Calculated properties

## tetragonal Ge₃Si₇O₂₀ in #82
DFT-r2SCAN results
density: 2.71 g/cm³
cohesive energy: 5.96 eV/atom

## orthorhombic AlV₂BO₈ in #19, no spin
DFT-r2SCAN results
density: 2.28 g/cm³
cohesive energy: 6.12 eV/atom

## orthorhombic Li₃MnAgBi₂ in #24
r²SCAN+rVV10 results
energy of formation: -0.3 eV per atom

## wurtzite MnSe
DFT-PBE results
calculated band gap: 1.6 eV
experiment: MnSe (P63mc): band gap = 3.5 eV (nanostructure, optical gap)

## trigonal Sc₅Ti₃C₂ in #164
DFT-PBE results
net moment: 0.1 μB per atom

## tetragonal Sc₂Bi in #139
DFT-r2SCAN results
shear modulus: 39 GPa
Young's modulus: 96 GPa

## orthorhombic AgBi₂O₂Br₃ in #44
r²SCANh results
energy of formation: -1.0 eV per atom

## orthorhombic GdLuS₃ in #63
r²SCAN+rVV10 results
density: 6.47 g/cm³
energy above competing phases: -2 meV/atom
cohesive energy: 6.00 eV/atom

## cubic perovskite RbNiF₃, start: HSE06
DFT (HSE06) results
band gap of the HSE06 run from which G0W0 starts: 6.17 eV

## rhombohedral KFeTi₂Se₄ in #166
DFT-r2SCAN results
volume: 21 Å³ per atom

## monoclinic Mo₂TcO₈ in #12
r²SCAN+rVV10 results
energy of formation: -2.0 eV per atom

## orthorhombic SnS in #36
r²SCAN+rVV10 results
volume: 25 Å³ per atom
experiment: SnS (Pnma): volume = 24.31 Å³/atom (diffraction)

## monoclinic Lu₂O₂(SO₃) in #9
DFT-r2SCAN results
energy of formation: -2.9 eV per atom

## rhombohedral NaAlS₂ in #166
HSEsol results
calculated band gap: 3.5 eV

## orthorhombic TlBaCuS₃ in #63
DFT-r2SCAN results
net moment: 0.0 μB per atom

## cotunnite-type CaCl2 in Pnma
DD-RSH-CAM results
calculated band gap: 8.3 eV
experiment: CaCl2 (Pnnm): band gap = 10.5 eV (single crystal, XPS and quantum yield)